First-principles data

## Ga2AlBAs4 (P3m1)
PET-OMAD-S (machine-learned potential) results
V/N: 20.4 Å³/atom

## Cu2CdTiS4 (I-42m), -1.5% biaxial strain in the (110) plane
PET-MAD-S 1.6 (machine-learned potential) results
V/N: 19.7 Å³/atom

## LiZnAuSn (F-43m), at 6 GPa
DFT (LDA) results
V/N: 15.7 Å³/atom

## Sr5Si3 (I4/mcm), +0.5% biaxial strain in the (001) plane
DFT (PBEsol) results
V/N: 31.3 Å³/atom
experiment: unstrained Sr5Si3 (I4/mcm): volume 32.17 Å³/atom (298 K, diffraction)

## ordered In0.5Al1.5O3 (R3), +2% biaxial strain in the (0001) plane
revTPSS results
V/N: 9.8 Å³/atom

## GaP
DFT (PBEsol) results
V/N: 20.1 Å³/atom
experiment: volume 20.24 Å³/atom (diffraction)

## tetrataenite (NiFe), started as Cmmm
DFT (PBEsol) results
V/N: 10.8 Å³/atom
experiment: volume 11.49 Å³/atom (diffraction)

## scheelite LaNbO4, at 6 GPa
r2SCAN+D3(BJ)-ATM results
V/N: 13.4 Å³/atom
experiment: LaNbO4 (C2/c) at ambient pressure: volume 13.95 Å³/atom (diffraction)